Calculated properties

Calculations on F6 Mn1 W1 [R-3, rhombohedral] with LDA (remark: doubtful: it includes the strain energy of another functional's geometry) yield a formation enthalpy of -2.47 eV per atom. With PBEsol+SOC, we obtain for Ba1 Cu1 Pt1 Zn1 [R3m, rhombohedral] (remark: doubtful: it includes the strain energy of another functional's geometry) a formation enthalpy of -0.41 eV per atom. Calculations on Cu2 Pd3 V1 [P4/mmm, tetragonal] with r2SCAN yield a formation enthalpy of -0.16 eV per atom. With r2SCAN+D3(BJ)-ATM, we obtain for Be1 Ca2 O3 [Imm2, orthorhombic] a formation enthalpy of -2.86 eV per atom. With r2SCAN, we obtain for Ge1 In4 S1 Te6 [P-3m1, trigonal] (remark: doubtful: it includes the strain energy of another functional's geometry) a formation enthalpy of -0.32 eV per atom. With HSE06, we obtain for As1 Ba4 Cl5 [Immm, orthorhombic] a formation enthalpy of -2.41 eV per atom. With HSE06, we obtain for In6SbAs5 [Cm] a formation enthalpy of -0.19 eV per atom. Calculations on Nb3 Ni1 Pd2 Ti6 [Cmmm, orthorhombic] with LDA (remark: doubtful: it includes the strain energy of another functional's geometry) yield a formation enthalpy of -0.28 eV per atom. With rev-vdW-DF2, we obtain for Cd4 S1 Se2 Te1 [R3m, rhombohedral] (remark: doubtful: it includes the strain energy of another functional's geometry) a formation enthalpy of -0.53 eV per atom. With r2SCAN, we obtain for La2 S1 Te1 [P63/mmc, hexagonal] a formation enthalpy of -2.14 eV per atom. In the lab, KIO3 (P1) shows a formation enthalpy of -501.4 kJ/mol (298 K). With PBEsol, we obtain for potassium iodate (KIO3) [Pmn21, orthorhombic] a formation enthalpy of -1.05 eV per atom. With r2SCAN+rVV10, we obtain for Au8 Ti1 Zr1 [P4/m, tetragonal] a formation enthalpy of -0.38 eV per atom. Calculations on Cd1 In1 P1 S1 [R3m, rhombohedral] with LDA (remark: doubtful: it includes the strain energy of another functional's geometry) yield a formation enthalpy of -0.44 eV per atom. Calculations on BeHgCd2S4 [R3m] with r2SCAN+rVV10+SOC yield a formation enthalpy of -0.70 eV per atom. With PBEsol, we obtain for Sc4AsS3 [I4/mmm] a formation enthalpy of -1.88 eV per atom. Calculations on Cu2 La1 Pt2 [P4/mmm, tetragonal] with PBEsol yield a formation enthalpy of -0.55 eV per atom. Calculations on In2AlGaSe4 [C2] with HSE06 (remark: doubtful: it includes the strain energy of another functional's geometry) yield a formation enthalpy of -0.63 eV per atom. Calculations on Nb1 Ni1 Ti1 [I4mm, tetragonal] with r2SCAN+rVV10 yield a formation enthalpy of -0.18 eV per atom. Calculations on Al1 Cu1 S1 Se1 [I212121, orthorhombic] with optB88-vdW yield a formation enthalpy of -0.84 eV per atom. With AM05, we obtain for C6 Mo1 Nb1 W4 [P-6m2, hexagonal] a formation enthalpy of -0.22 eV per atom. Calculations on Au6 Ge1 Rb2 Si1 [R3m, rhombohedral] with r2SCAN yield a formation enthalpy of -0.27 eV per atom. Experiment gives K2O (Fm-3m) a formation enthalpy of -363.3 kJ/mol, or -1.255 eV/atom (298 K, Kubaschewski thermochemical tables). With LDA, we obtain for K2O [P42/mnm] a formation enthalpy of -1.31 eV per atom. With HSE06, we obtain for TlK2InCl4 [P2/m] a formation enthalpy of -1.52 eV per atom. With LDA, we obtain for Al1 Cr5 [P4/mmm, tetragonal] (remark: doubtful: it includes the strain energy of another functional's geometry) a formation enthalpy of 0.23 eV per atom.